First-principles data

Cd2Re2O7 [Fd-3m] by HSE06 → formation energy -1.34 eV/atom
monoclinic CaTiSiO₅ [No. 15] by HSEsol → lattice constant a 6.531 Å, lattice constant b 8.624 Å, lattice constant c 6.986 Å, cell angle β 113.88 degrees
Rh2FeSn [I4/mmm] by rVV10 → spin moment of Rh 0.42 μB, spin moment of Fe 3.11 μB
tetragonal Ba₂Cu₃O₄Cl₂ [No. 139] by r²SCAN → spin moment of Cu 0.63 μB; vs observed: ordered moment = 0.58 μB (for Cu, 5 K, neutron powder diffraction)
tetragonal BiCuOSe [No. 129] by optB88-vdW → computed least direct gap 0.35 eV
t-Se by PBE → static dielectric constant 10.3; vs observed: static permittivity = 8.5 (hexagonal (grey, metallic), at 3.3 cm wavelength)
rock-salt LiF, structure relaxed at the r²SCAN level by PBEsol (remark: on the structure from r²SCAN) → electronic permittivity 2.09; vs observed: electronic permittivity = 1.92 (rocksalt, long-wavelength electronic)
ferberite (FeWO₄) by vdW-DF3-opt2 (remark: in its own antiferromagnetic order) → net magnetic moment 0.00 μB/atom
post-perovskite CaIrO₃ by r2SCAN, Reuss's bound at 300 K → bulk modulus 169 GPa; vs observed: bulk modulus = 180.2 GPa (powder, in situ x-ray diffraction under pressure)
B2 YRh by HSEsol → spin moment of Rh 0.00 μB
VMoO5 [P4/n] by r2SCAN+U+rVV10 → spin moment of V 0.67 μB; vs observed: ordered moment = 0.41 μB (for V, 2 K, neutron powder diffraction)
orthorhombic GeS [No. 62], structure relaxed with r2SCAN+rVV10 by evGW0 → computed least direct gap 1.89 eV; vs observed: smallest direct gap = 1.7 eV (single crystal, 20 K, photoreflectance)